Relaxed structures from a DFT study of Pd on Si's site in Si2CN4 (Aea2)

They can include metastable forms and reference structures, such as a clean host or a free molecule. Learned potentials proposed many of the starting structures, and made any amorphous part.

A periodic cell (C24N96PdSi47, charge -1, atomic moments summing to 0.8 μB), relaxed in r2SCAN:
168
Lattice="0 -13.9259 0 0 0 -14.5487 10.9346 -6.963 -7.2743" pbc="T T T"
N 10.83 -8.206 -21.545
N 10.188 -17.081 -21.074
C 10.875 -7.104 -21.016
Si 7.649 -18.097 -19.404
Si 10.409 -16.807 -19.425
Si 8.753 -9.798 -19.405
C 8.157 -6.989 -19.157
N 10.708 -15.155 -19.11
C 10.907 -13.97 -19.142
N 8.398 -8.171 -19.149
N 7.888 -5.817 -19.102
N 7.53 -10.757 -18.652
N 10.264 -10.167 -18.659
N 8.892 -17.177 -18.642
Si 8.731 -16.772 -16.987
Si 7.691 -11.116 -16.977
Si 4.958 -9.776 -16.97
Si 10.42 -9.782 -16.991
Si 5.978 -4.125 -16.979
C 8.201 -13.942 -16.756
N 8.343 -15.139 -16.741
N 8.055 -12.745 -16.711
N 10.789 -8.155 -16.739
N 5.316 -8.142 -16.705
C 5.446 -6.943 -16.734
N 5.568 -5.742 -16.703
N 7.499 -17.721 -16.231
N 10.245 -17.109 -16.228
N 6.188 -10.736 -16.224
N 3.471 -10.188 -16.226
N 8.909 -10.145 -16.232
N 4.783 -3.121 -16.232
Si 7.652 -18.071 -14.559
Si 10.393 -16.737 -14.559
Pd 0.422 -11.583 -14.642
Si 8.747 -9.779 -14.558
Si 2.217 -4.172 -14.566
Si 4.923 -16.72 -14.548
Si 6.024 -11.084 -14.543
Si 3.27 -9.838 -14.542
C 2.73 -7.003 -14.37
N 2.628 -5.797 -14.364
N 5.268 -15.091 -14.261
N 10.73 -15.1 -14.3
C 5.45 -13.899 -14.299
C 10.905 -13.908 -14.315
N 5.63 -12.707 -14.277
N 2.838 -8.203 -14.325
N 8.339 -8.161 -14.299
C 8.174 -6.967 -14.323
N 8.003 -5.775 -14.287
N 6.143 -17.691 -13.81
N 8.878 -17.115 -13.821
N 2.232 -10.925 -13.777
N 7.551 -10.763 -13.799
N 4.839 -10.078 -13.809
N 10.263 -10.108 -13.802
N 0.695 -3.858 -13.809
N 3.418 -3.189 -13.802
N 0.007 -12.976 -13.211
Si 8.704 -16.723 -12.156
Si 2.232 -11.155 -12.108
Si 7.694 -11.091 -12.116
Si 4.947 -9.762 -12.122
Si 10.412 -9.733 -12.127
Si 0.538 -4.199 -12.128
Si 5.981 -4.124 -12.135
Si 3.242 -2.815 -12.132
N 8.236 -15.108 -11.972
C 10.904 -20.829 -11.887
N 2.818 -15.131 -11.881
C 8.165 -13.907 -11.911
N 10.778 -8.104 -11.871
C 5.46 -6.941 -11.877
N 5.594 -5.742 -11.862
C 2.736 -13.929 -11.783
N 8.084 -12.706 -11.799
N 5.324 -8.137 -11.828
N 0.161 -5.811 -11.826
N 2.661 -12.737 -11.613
N 7.5 -17.702 -11.39
N 10.225 -17.015 -11.401
N 0.728 -10.727 -11.359
N 6.175 -10.734 -11.378
N 3.447 -10.136 -11.363
N 8.9 -10.102 -11.375
N 2.052 -3.817 -11.38
N 4.77 -3.145 -11.388
Si 7.647 -18.064 -9.713
Si 4.922 -16.729 -9.711
Si 10.344 -16.646 -9.705
Si 0.546 -11.101 -9.704
Si 6.013 -11.097 -9.704
Si 3.279 -9.781 -9.696
Si 8.741 -9.768 -9.691
Si 2.205 -4.149 -9.699
N 10.447 -14.965 -9.517
C 0.011 -13.921 -9.476
C 5.467 -13.913 -9.467
C 10.824 -13.826 -9.486
C 8.171 -6.961 -9.464
N 5.288 -15.105 -9.439
N 0.166 -12.728 -9.412
N 5.646 -12.723 -9.432
N 2.913 -8.152 -9.413
N 8.325 -8.155 -9.421
C 2.75 -6.959 -9.441
N 2.59 -5.764 -9.4
N 8.009 -5.768 -9.447
N 6.129 -17.707 -8.965
N 8.849 -17.107 -8.965
N 7.531 -10.755 -8.953
N 3.411 -3.159 -8.959
N 2.055 -10.738 -8.936
N 4.798 -10.137 -8.945
N 10.254 -10.115 -8.947
N 0.693 -3.782 -8.949
Si 8.711 -16.774 -7.277
Si 2.2 -11.085 -7.261
Si 7.68 -11.13 -7.277
Si 4.951 -9.782 -7.271
Si 10.426 -9.803 -7.26
Si 0.535 -4.133 -7.272
Si 5.974 -4.146 -7.289
Si 3.256 -2.801 -7.283
C 8.137 -13.959 -7.054
N 8.229 -15.159 -7.032
N 2.873 -15.105 -7.015
C 2.718 -13.909 -7.031
N 8.027 -12.756 -7.015
N 2.559 -12.716 -6.983
N 5.328 -8.16 -6.993
C 5.439 -6.96 -7.047
N 0.139 -5.75 -6.995
N 5.543 -5.76 -7.042
N 7.484 -17.757 -6.535
N 6.168 -10.753 -6.526
N 0.687 -10.711 -6.516
N 8.901 -10.175 -6.526
N 3.436 -10.13 -6.524
N 2.051 -3.777 -6.526
N 4.773 -3.155 -6.537
Si 4.935 -16.725 -4.861
Si 6.011 -11.095 -4.848
Si 0.519 -11.048 -4.831
Si 3.284 -9.766 -4.849
Si 2.206 -4.12 -4.847
N 5.313 -15.1 -4.606
C 5.463 -13.906 -4.616
N 0.089 -12.668 -4.572
N 5.606 -12.71 -4.562
N 2.894 -8.139 -4.579
C 2.737 -6.943 -4.605
N 2.577 -5.747 -4.574
N 6.14 -17.69 -4.103
N 2.073 -10.754 -4.118
N 4.809 -10.106 -4.107
N 0.695 -3.737 -4.104
N 3.419 -3.139 -4.104
Si 2.159 -11.035 -2.412
Si 0.552 -4.09 -2.425
Si 3.269 -2.749 -2.43
N 2.928 -15.028 -2.203
C 2.609 -13.867 -2.138
N 0.245 -5.713 -2.131
N 2.263 -12.709 -2.014
N 0.705 -10.51 -1.762
N 2.059 -3.715 -1.675

A periodic cell (C24N96PdSi47, charge -1, atomic moments summing to 0.8 μB), relaxed in r2SCAN:
168
Lattice="0 -13.9259 0 0 0 -14.5487 10.9346 -6.963 -7.2743" pbc="T T T"
N 10.859 -8.208 -21.511
N 10.199 -17.059 -21.074
C 10.86 -7.109 -20.974
N 10.886 -19.945 -20.435
Si 7.651 -18.097 -19.406
Si 10.407 -16.802 -19.423
Si 8.754 -9.795 -19.408
C 8.154 -6.988 -19.156
N 10.705 -15.153 -19.089
C 10.906 -13.969 -19.13
N 8.415 -8.166 -19.14
N 7.865 -5.821 -19.109
N 7.529 -10.75 -18.655
N 10.266 -10.164 -18.661
N 8.896 -17.184 -18.64
Si 8.735 -16.77 -16.987
Si 7.692 -11.115 -16.982
Si 4.955 -9.779 -16.971
Si 10.422 -9.778 -16.992
Si 5.989 -4.13 -16.98
C 8.208 -13.941 -16.763
N 8.35 -15.137 -16.744
N 8.063 -12.743 -16.724
N 10.799 -8.153 -16.739
N 5.315 -8.147 -16.704
C 5.456 -6.95 -16.736
N 5.592 -5.752 -16.708
N 7.504 -17.714 -16.224
N 10.249 -17.104 -16.224
N 6.184 -10.744 -16.23
N 3.459 -10.18 -16.233
N 8.909 -10.141 -16.236
N 4.777 -3.155 -16.228
Si 7.66 -18.063 -14.552
Si 10.399 -16.738 -14.554
Pd 0.408 -11.619 -14.607
Si 6.018 -11.095 -14.551
Si 8.745 -9.774 -14.564
Si 2.205 -4.203 -14.562
Si 4.918 -16.739 -14.549
Si 3.257 -9.867 -14.545
N 5.259 -15.107 -14.268
N 10.751 -15.103 -14.295
C 5.449 -13.915 -14.308
C 10.916 -13.91 -14.317
N 5.64 -12.725 -14.289
N 2.815 -8.238 -14.302
N 8.354 -8.152 -14.304
C 2.705 -7.038 -14.346
C 8.191 -6.958 -14.322
N 2.597 -5.832 -14.334
N 8.025 -5.765 -14.279
N 6.148 -17.696 -13.805
N 8.882 -17.099 -13.809
N 2.227 -10.972 -13.785
N 7.54 -10.749 -13.806
N 4.825 -10.097 -13.814
N 10.259 -10.113 -13.806
N 0.684 -3.868 -13.814
N 3.412 -3.219 -13.805
Si 8.722 -16.728 -12.136
Si 2.228 -11.17 -12.108
Si 7.687 -11.087 -12.124
Si 4.939 -9.77 -12.131
Si 10.41 -9.747 -12.13
Si 0.534 -4.2 -12.13
Si 5.987 -4.129 -12.13
Si 3.243 -2.828 -12.136
C 10.916 -20.847 -11.894
N 2.828 -15.138 -11.905
N 8.301 -15.108 -11.9
C 8.183 -13.909 -11.902
N 5.302 -8.14 -11.852
N 10.766 -8.119 -11.872
C 5.456 -6.946 -11.887
N 5.608 -5.75 -11.858
C 2.731 -13.94 -11.786
N 8.058 -12.711 -11.848
N 0.16 -5.811 -11.821
N 2.643 -12.751 -11.599
N 7.505 -17.703 -11.387
N 10.241 -17.041 -11.394
N 0.726 -10.726 -11.364
N 6.174 -10.723 -11.379
N 3.44 -10.144 -11.374
N 8.902 -10.117 -11.375
N 2.049 -3.822 -11.382
N 4.769 -3.157 -11.386
Si 7.657 -18.052 -9.708
Si 4.922 -16.727 -9.711
Si 10.38 -16.698 -9.695
Si 0.546 -11.098 -9.706
Si 6.015 -11.092 -9.706
Si 3.275 -9.785 -9.708
Si 8.742 -9.759 -9.694
Si 2.206 -4.152 -9.702
N 10.619 -15.04 -9.467
C 0.011 -13.917 -9.476
C 5.465 -13.908 -9.475
C 10.848 -13.863 -9.477
C 8.175 -6.949 -9.469
N 5.281 -15.099 -9.448
N 0.158 -12.723 -9.413
N 5.649 -12.718 -9.44
N 2.908 -8.156 -9.428
N 8.319 -8.146 -9.443
C 2.746 -6.963 -9.449
N 2.589 -5.768 -9.403
N 8.024 -5.754 -9.436
N 6.136 -17.697 -8.963
N 8.864 -17.094 -8.963
N 7.532 -10.744 -8.955
N 4.795 -10.132 -8.953
N 10.264 -10.087 -8.951
N 0.695 -3.784 -8.954
N 3.411 -3.164 -8.958
N 2.055 -10.738 -8.94
Si 8.721 -16.759 -7.274
Si 2.203 -11.088 -7.267
Si 7.68 -11.117 -7.281
Si 4.948 -9.774 -7.28
Si 10.427 -9.795 -7.26
Si 0.532 -4.133 -7.278
Si 5.978 -4.135 -7.286
Si 3.256 -2.802 -7.282
C 8.142 -13.945 -7.052
C 5.437 -6.95 -7.055
N 2.867 -15.108 -7.015
N 8.24 -15.145 -7.033
C 2.719 -13.911 -7.035
N 2.568 -12.717 -6.993
N 8.023 -12.744 -7.011
N 5.314 -8.149 -7.008
N 0.142 -5.752 -7.003
N 5.552 -5.752 -7.043
N 7.491 -17.743 -6.535
N 0.691 -10.72 -6.519
N 6.167 -10.738 -6.531
N 8.901 -10.162 -6.53
N 3.434 -10.127 -6.529
N 2.048 -3.781 -6.529
N 4.771 -3.153 -6.533
Si 4.931 -16.723 -4.856
Si 6.012 -11.089 -4.854
Si 3.283 -9.77 -4.853
Si 2.203 -4.128 -4.85
Si 0.53 -11.064 -4.835
N 5.284 -15.094 -4.596
C 5.453 -13.901 -4.618
N 0.125 -12.689 -4.587
N 5.614 -12.707 -4.578
N 2.889 -8.146 -4.587
C 2.726 -6.952 -4.613
N 2.558 -5.758 -4.581
N 6.146 -17.68 -4.102
N 2.079 -10.762 -4.126
N 4.805 -10.109 -4.108
N 0.695 -3.746 -4.104
N 3.419 -3.161 -4.102
Si 2.186 -11.075 -2.427
Si 0.53 -4.107 -2.428
Si 3.26 -2.802 -2.424
N 2.886 -15.101 -2.173
C 2.661 -13.915 -2.164
N 0.118 -5.711 -2.159
N 2.417 -12.735 -2.092
N 0.706 -10.633 -1.771
N 2.052 -3.785 -1.681

A periodic cell (C12N48PdSi23, charge -1, atomic moments summing to 0.8 μB), relaxed in r2SCAN with forces of up to 0.17 eV/Å left:
84
Lattice="10.9346 0 0 5.4673 -6.963 -7.2743 5.4673 6.963 -7.2743" pbc="T T T"
C 21.243 -0.05 -14.492
C 16.45 0.015 -14.317
N 13.297 1.228 -12.034
N 19.248 -1.2 -11.883
C 19.146 0.003 -11.876
C 13.647 0.076 -11.939
N 13.985 -1.078 -11.804
N 19.035 1.201 -11.798
Si 7.762 -4.185 -9.715
Si 13.155 -4.143 -9.721
Si 15.945 -2.931 -9.653
Si 10.442 -2.782 -9.708
Si 16.947 2.743 -9.677
Si 11.467 2.869 -9.691
Si 14.23 4.131 -9.681
Si 8.712 4.144 -9.645
N 10.856 -1.16 -9.482
C 10.963 0.04 -9.499
N 11.072 1.24 -9.463
C 16.463 -0.097 -9.406
N 16.581 1.109 -9.415
N 16.346 -1.296 -9.338
N 17.143 -4 -9.109
N 8.927 -3.132 -8.972
N 11.653 -3.755 -8.946
N 14.402 -3.258 -8.935
N 7.525 3.127 -8.918
N 12.987 3.187 -8.937
N 15.733 3.725 -8.935
N 10.249 3.816 -8.918
N 15.36 -5.885 -7.385
Si 11.477 -4.122 -7.269
Si 14.204 -2.838 -7.269
Si 8.775 -2.735 -7.302
Si 13.142 2.802 -7.264
Si 15.878 4.157 -7.276
N 13.664 -1.224 -7.158
N 8.604 -1.055 -7.154
Si 7.696 2.868 -7.227
Si 10.438 4.17 -7.247
Pd 5.924 -4.552 -7.145
C 13.602 -0.024 -7.108
N 11.062 -5.747 -7.03
C 8.328 0.105 -7.025
N 13.525 1.179 -7.013
N 5.26 5.781 -6.984
N 10.907 5.774 -6.995
N 8.079 1.274 -6.838
N 12.982 -3.8 -6.503
N 7.565 -3.575 -6.506
N 10.283 -3.137 -6.519
N 6.181 3.24 -6.515
N 11.627 3.156 -6.51
N 14.366 3.767 -6.534
N 8.903 3.885 -6.51
N 15.658 -3.004 -6.436
Si 7.642 -4.036 -4.89
Si 14.217 4.15 -4.866
Si 13.162 -4.146 -4.828
Si 10.428 -2.845 -4.827
Si 4.902 -2.72 -4.798
Si 11.496 2.801 -4.824
Si 6.033 2.888 -4.849
Si 8.789 4.233 -4.823
C 10.967 -0.029 -4.587
N 11.115 1.166 -4.597
N 5.672 1.26 -4.617
N 10.818 -1.226 -4.518
C 5.433 0.083 -4.537
N 5.185 -1.09 -4.396
N 11.628 -3.843 -4.081
N 6.157 -3.674 -4.072
N 8.916 -3.211 -4.07
N 13.047 3.132 -4.13
N 7.533 3.293 -4.098
N 4.803 3.833 -4.108
N 10.286 3.793 -4.091
N 3.398 -3.149 -4.04
N 7.897 1.144 -2.395
C 8.176 -0.02 -2.277
C 2.841 -0.012 -2.156
N 2.878 1.193 -2.21
N 8.431 -1.195 -2.134
N 2.815 -1.215 -2.035

A periodic cell (C12N48PdSi23, charge +1, atomic moments summing to 0.8 μB), relaxed in r2SCAN with forces of up to 0.17 eV/Å left:
84
Lattice="10.9346 0 0 5.4673 -6.963 -7.2743 5.4673 6.963 -7.2743" pbc="T T T"
C 16.433 -0.029 -14.297
N 13.293 1.175 -12.17
C 13.618 0.021 -11.997
N 19.2 -1.227 -11.866
C 19.13 -0.022 -11.866
N 13.915 -1.13 -11.802
N 19.063 1.182 -11.808
Si 7.749 -4.164 -9.67
Si 13.134 -4.186 -9.723
Si 10.457 -2.802 -9.703
Si 15.858 -2.83 -9.676
Si 11.453 2.821 -9.689
Si 16.954 2.779 -9.679
Si 8.735 4.149 -9.67
Si 14.2 4.097 -9.679
C 10.961 0.004 -9.479
N 11.04 1.206 -9.469
N 10.884 -1.198 -9.43
C 16.394 -0.03 -9.402
N 16.604 1.156 -9.396
N 16.176 -1.214 -9.34
N 17.138 -3.794 -9.043
N 8.936 -3.138 -8.963
N 11.637 -3.809 -8.944
N 14.364 -3.266 -8.937
N 12.972 3.135 -8.934
N 7.526 3.174 -8.931
N 15.716 3.733 -8.936
N 10.255 3.799 -8.928
N 15.682 -5.924 -7.654
Si 11.46 -4.185 -7.271
Si 14.155 -2.866 -7.285
Si 8.808 -2.726 -7.309
Si 13.111 2.759 -7.259
Si 7.689 2.866 -7.252
Si 15.831 4.062 -7.265
C 15.902 6.859 -7.285
Pd 5.931 -4.446 -7.198
Si 10.434 4.137 -7.245
N 8.524 -1.096 -7.052
N 11.021 -5.787 -7
N 13.705 -1.266 -7.021
C 13.612 -0.063 -7.045
C 8.284 0.081 -7.014
N 13.499 1.134 -7.019
N 10.909 5.731 -6.982
N 8.068 1.26 -6.911
N 16.088 5.718 -6.924
N 12.983 -3.864 -6.519
N 7.552 -3.588 -6.511
N 10.275 -3.174 -6.516
N 15.671 -3.069 -6.474
N 11.607 3.106 -6.493
N 6.171 3.208 -6.514
N 14.337 3.704 -6.499
N 8.891 3.859 -6.515
Si 7.658 -4.105 -4.866
Si 13.159 -4.174 -4.832
Si 10.425 -2.859 -4.827
Si 4.931 -2.764 -4.793
Si 11.461 2.77 -4.803
Si 6.013 2.857 -4.843
Si 14.192 4.132 -4.833
Si 8.76 4.188 -4.832
C 5.463 0.043 -4.583
N 5.611 1.235 -4.605
N 5.31 -1.153 -4.502
N 10.757 -1.235 -4.524
C 10.922 -0.04 -4.549
N 11.083 1.155 -4.509
N 6.153 -3.757 -4.094
N 11.639 -3.836 -4.083
N 8.916 -3.262 -4.071
N 3.41 -3.156 -4.076
N 13.009 3.111 -4.076
N 7.52 3.233 -4.102
N 4.791 3.815 -4.102
N 10.266 3.795 -4.086
C 8.158 -0.058 -2.259
N 7.926 1.12 -2.328
N 2.867 -1.193 -2.111
N 8.383 -1.239 -2.14
C 2.758 0.004 -2.082
N 2.644 1.205 -1.98

A periodic cell (C12N48PdSi23, charge +1, atomic moments summing to 0.8 μB), relaxed in r2SCAN with forces of up to 0.11 eV/Å left:
84
Lattice="10.9346 0 0 5.4673 -6.963 -7.2743 5.4673 6.963 -7.2743" pbc="T T T"
C 16.441 -0.008 -14.293
N 13.254 1.184 -12.279
C 13.576 0.034 -12.054
N 19.206 -1.232 -11.87
C 19.141 -0.025 -11.867
N 13.861 -1.111 -11.82
N 19.074 1.18 -11.807
Si 13.137 -4.193 -9.729
Si 10.471 -2.801 -9.716
Si 15.827 -2.759 -9.685
Si 11.456 2.825 -9.683
Si 16.981 2.828 -9.681
Si 14.196 4.082 -9.678
Si 8.77 4.215 -9.691
Si 7.723 -4.118 -9.65
N 10.9 -1.192 -9.461
C 10.952 0.012 -9.49
N 11.002 1.217 -9.463
N 16.015 -1.11 -9.396
C 16.383 0.038 -9.41
N 16.738 1.189 -9.362
N 17.153 -3.623 -9.028
N 8.958 -3.139 -8.96
N 11.644 -3.805 -8.95
N 14.363 -3.271 -8.947
N 12.983 3.105 -8.927
N 7.533 3.292 -8.934
N 15.714 3.738 -8.933
N 10.275 3.836 -8.93
N 15.77 -5.942 -7.819
C 15.924 6.859 -7.372
Pd 6.018 -4.481 -7.257
Si 11.463 -4.17 -7.273
Si 14.181 -2.906 -7.285
Si 8.826 -2.687 -7.311
Si 7.707 2.924 -7.268
Si 15.825 4.067 -7.262
Si 13.106 2.726 -7.248
Si 10.457 4.164 -7.243
N 8.57 -1.045 -7.109
C 8.322 0.132 -7.072
N 10.982 -5.765 -7.01
N 13.795 -1.292 -6.989
C 13.634 -0.097 -7.023
N 13.459 1.095 -7.002
N 8.1 1.311 -6.983
N 10.959 5.75 -6.966
N 16.042 5.733 -6.936
N 12.988 -3.877 -6.518
N 7.558 -3.52 -6.503
N 15.678 -3.204 -6.477
N 10.293 -3.139 -6.518
N 11.604 3.109 -6.486
N 6.185 3.233 -6.521
N 14.34 3.674 -6.499
N 8.907 3.903 -6.52
Si 7.666 -4.092 -4.88
Si 6.023 2.853 -4.854
Si 13.179 -4.169 -4.829
Si 4.963 -2.791 -4.828
Si 10.431 -2.843 -4.825
Si 11.453 2.788 -4.794
Si 14.194 4.121 -4.838
Si 8.756 4.211 -4.837
C 5.497 0.03 -4.657
N 5.359 -1.168 -4.626
N 5.632 1.226 -4.635
N 10.731 -1.211 -4.505
C 10.889 -0.015 -4.527
N 11.034 1.183 -4.481
N 11.657 -3.809 -4.089
N 6.179 -3.75 -4.079
N 8.929 -3.282 -4.067
N 3.437 -3.135 -4.088
N 13.013 3.104 -4.066
N 7.532 3.229 -4.111
N 4.795 3.806 -4.111
N 10.269 3.844 -4.094
C 8.127 -0.073 -2.272
N 7.907 1.108 -2.331
N 8.334 -1.259 -2.163
N 2.988 -1.083 -2.19
C 2.711 0.073 -2.03
N 2.417 1.24 -1.811

A periodic cell (C12N48PdSi23, charge +2), relaxed in HSE06 with forces of up to 0.30 eV/Å left:
84
Lattice="10.9346 0 0 5.4673 -6.963 -7.2743 5.4673 6.963 -7.2743" pbc="T T T"
C 16.38 0.033 -14.312
C 10.963 -0.174 -13.822
N 11.028 0.966 -13.37
N 13.739 -1.235 -11.892
N 19.285 -1.183 -11.93
C 13.639 -0.041 -11.856
C 19.121 0.011 -11.919
N 18.957 1.198 -11.872
N 13.501 1.149 -11.78
Si 15.797 -2.682 -9.764
Si 13.132 -4.187 -9.721
Si 7.703 -4.139 -9.742
Si 10.438 -2.771 -9.74
Si 11.461 2.848 -9.696
Si 16.988 2.878 -9.736
Si 14.206 4.134 -9.698
Si 8.761 4.226 -9.729
N 10.698 -1.136 -9.451
C 10.875 0.053 -9.453
C 16.402 0.079 -9.48
N 16.729 1.222 -9.472
N 16.057 -1.075 -9.432
N 11.036 1.239 -9.401
N 11.647 -3.729 -8.969
N 17.162 -3.498 -9.013
N 14.402 -3.266 -8.969
N 8.929 -3.231 -8.99
N 12.986 3.172 -8.956
N 7.539 3.284 -8.965
N 15.726 3.75 -8.958
N 10.269 3.886 -8.972
Pd 6.003 -4.536 -7.408
Si 11.472 -4.127 -7.3
Si 8.74 -2.812 -7.325
Si 14.225 -2.849 -7.301
Si 7.719 2.805 -7.318
Si 13.132 2.785 -7.292
Si 15.878 4.004 -7.29
Si 10.426 4.186 -7.28
N 11.068 -5.742 -7.059
N 8.23 -1.23 -7.11
N 13.895 -1.214 -7.076
C 8.163 -0.029 -7.147
C 13.695 -0.03 -7.071
N 8.082 1.165 -7.144
N 13.489 1.152 -7.03
N 5.387 5.681 -6.994
N 10.741 5.812 -6.966
N 7.665 -3.929 -6.537
N 12.986 -3.777 -6.545
N 10.237 -3.158 -6.545
N 15.727 -3.242 -6.528
N 6.196 3.128 -6.542
N 11.636 3.195 -6.541
N 14.374 3.742 -6.541
N 8.913 3.768 -6.548
Si 13.159 -4.121 -4.867
Si 4.987 -2.835 -4.866
Si 10.403 -2.786 -4.866
Si 6.011 2.787 -4.852
Si 11.469 2.827 -4.873
Si 8.727 4.118 -4.883
Si 14.221 4.155 -4.874
Si 7.69 -4.185 -4.807
N 5.358 -1.199 -4.656
N 10.732 -1.145 -4.653
C 5.464 -0.008 -4.649
C 10.888 0.041 -4.635
N 5.554 1.19 -4.588
N 11.037 1.231 -4.556
N 6.185 -3.777 -4.095
N 11.647 -3.726 -4.125
N 8.907 -3.189 -4.1
N 3.444 -3.131 -4.122
N 7.542 3.12 -4.124
N 13.024 3.125 -4.136
N 4.817 3.823 -4.14
N 10.271 3.85 -4.136
N 2.87 -1.049 -2.204
C 8.202 -0.024 -2.162
N 8.458 -1.194 -2.119
C 2.486 0.064 -2.061
N 7.962 1.15 -2.136
N 2.065 1.217 -1.869

A periodic cell (C12N48PdSi23, charge +1, net moment 1 μB), relaxed in HSE06:
84
Lattice="10.9346 0 0 5.4673 -6.963 -7.2743 5.4673 6.963 -7.2743" pbc="T T T"
C 16.38 0.014 -14.322
C 10.854 -0.123 -13.914
N 13.708 -1.222 -11.941
N 19.285 -1.196 -11.907
C 13.653 -0.027 -11.864
C 19.109 -0.005 -11.902
N 18.921 1.178 -11.849
N 13.588 1.166 -11.738
Si 15.81 -2.675 -9.761
Si 13.151 -4.178 -9.725
Si 7.683 -4.134 -9.742
Si 10.44 -2.803 -9.74
Si 11.464 2.823 -9.704
Si 16.972 2.89 -9.73
Si 14.197 4.135 -9.705
Si 8.762 4.217 -9.73
N 10.742 -1.169 -9.46
N 16.006 -1.039 -9.502
C 10.894 0.023 -9.468
C 16.37 0.105 -9.492
N 11.033 1.213 -9.419
N 16.717 1.244 -9.43
N 11.651 -3.765 -8.975
N 17.163 -3.491 -9.019
N 8.932 -3.241 -8.992
N 14.391 -3.229 -8.971
N 12.99 3.149 -8.96
N 7.53 3.291 -8.965
N 15.721 3.789 -8.964
N 10.27 3.854 -8.977
Pd 5.981 -4.505 -7.382
Si 11.473 -4.143 -7.301
Si 8.743 -2.825 -7.326
Si 14.214 -2.844 -7.299
Si 7.702 2.805 -7.32
Si 13.137 2.785 -7.287
Si 15.886 4.065 -7.284
Si 10.418 4.165 -7.286
C 8.183 -0.027 -7.155
N 8.096 1.167 -7.156
N 11.058 -5.759 -7.066
N 8.262 -1.228 -7.116
C 13.671 -0.032 -7.052
N 13.848 -1.22 -7.043
N 13.48 1.15 -7.017
N 5.357 5.701 -6.996
N 10.752 5.791 -6.979
N 10.251 -3.159 -6.551
N 6.18 3.111 -6.553
N 8.906 3.764 -6.552
N 7.661 -3.924 -6.534
N 12.993 -3.805 -6.548
N 15.738 -3.157 -6.545
N 11.632 3.187 -6.543
N 14.372 3.742 -6.545
N 5.364 -5.931 -6.23
Si 13.154 -4.141 -4.863
Si 4.984 -2.842 -4.863
Si 10.402 -2.785 -4.872
Si 6.011 2.781 -4.869
Si 11.459 2.834 -4.87
Si 8.716 4.135 -4.89
Si 14.22 4.143 -4.88
Si 7.704 -4.197 -4.817
N 10.743 -1.144 -4.653
N 5.353 -1.212 -4.605
C 5.477 -0.021 -4.62
C 10.886 0.044 -4.633
N 5.589 1.174 -4.575
N 11.021 1.236 -4.556
N 6.187 -3.8 -4.105
N 11.643 -3.726 -4.126
N 3.447 -3.163 -4.118
N 8.902 -3.172 -4.11
N 7.535 3.129 -4.128
N 13.016 3.127 -4.142
N 4.811 3.798 -4.14
N 10.258 3.855 -4.141
N 2.914 -1.06 -2.239
C 8.195 -0.021 -2.179
N 8.343 -1.209 -2.148
C 2.531 0.057 -2.099
N 8.052 1.17 -2.148
N 2.117 1.203 -1.916

A periodic cell (C12N48PdSi23, charge -1, net moment 1 μB), relaxed in HSE06 with forces of up to 0.13 eV/Å left:
84
Lattice="10.9346 0 0 5.4673 -6.963 -7.2743 5.4673 6.963 -7.2743" pbc="T T T"
C 16.359 0.022 -14.333
C 10.9 -0.152 -13.794
N 10.985 0.944 -13.306
N 13.679 -1.2 -11.967
N 19.322 -1.195 -11.906
C 19.117 -0.01 -11.906
N 18.888 1.166 -11.854
C 13.648 -0.004 -11.844
N 13.614 1.183 -11.668
Si 13.16 -4.155 -9.724
Si 7.629 -4.08 -9.707
Si 10.431 -2.826 -9.733
Si 15.834 -2.698 -9.735
Si 11.474 2.824 -9.719
Si 16.963 2.885 -9.722
Si 14.201 4.137 -9.71
Si 8.762 4.21 -9.73
N 15.923 -1.01 -9.575
N 10.776 -1.182 -9.501
C 10.921 0.01 -9.498
C 16.319 0.116 -9.518
N 11.054 1.202 -9.436
N 16.702 1.249 -9.416
N 11.648 -3.788 -8.978
N 17.13 -3.509 -9.046
N 8.944 -3.237 -8.979
N 14.352 -3.174 -8.982
N 12.99 3.158 -8.955
N 7.526 3.286 -8.961
N 10.268 3.828 -8.97
N 15.719 3.8 -8.961
Pd 5.916 -4.599 -7.41
Si 11.468 -4.128 -7.297
Si 8.737 -2.867 -7.299
Si 14.207 -2.844 -7.294
Si 7.692 2.799 -7.317
Si 13.134 2.794 -7.281
Si 15.892 4.109 -7.276
Si 10.408 4.16 -7.287
N 11.032 -5.751 -7.066
N 8.31 -1.224 -7.113
C 8.207 -0.031 -7.148
C 13.615 -0.031 -7.057
N 8.107 1.169 -7.144
N 13.757 -1.219 -7.047
N 13.458 1.16 -7.014
N 5.363 5.701 -7.01
N 10.743 5.795 -7.003
N 10.295 -3.107 -6.556
N 6.168 3.093 -6.556
N 8.894 3.771 -6.553
N 7.692 -3.933 -6.519
N 12.985 -3.824 -6.548
N 15.677 -3.18 -6.542
N 11.629 3.202 -6.534
N 14.372 3.739 -6.542
Si 7.711 -4.189 -4.856
Si 13.153 -4.144 -4.865
Si 4.971 -2.872 -4.902
Si 10.409 -2.775 -4.872
Si 6.013 2.769 -4.873
Si 14.223 4.131 -4.877
Si 8.708 4.161 -4.889
Si 11.453 2.866 -4.85
N 5.316 -1.221 -4.628
N 10.747 -1.131 -4.61
C 5.474 -0.037 -4.626
C 10.889 0.059 -4.622
N 5.622 1.157 -4.564
N 11.018 1.252 -4.579
N 6.202 -3.774 -4.102
N 11.646 -3.72 -4.121
N 3.45 -3.194 -4.107
N 8.914 -3.165 -4.107
N 7.532 3.139 -4.132
N 13.008 3.153 -4.137
N 4.809 3.773 -4.137
N 10.241 3.881 -4.148
N 2.97 -1.077 -2.265
N 8.31 -1.204 -2.173
C 8.201 -0.01 -2.195
C 2.602 0.059 -2.159
N 8.088 1.184 -2.162
N 2.21 1.2 -2.009
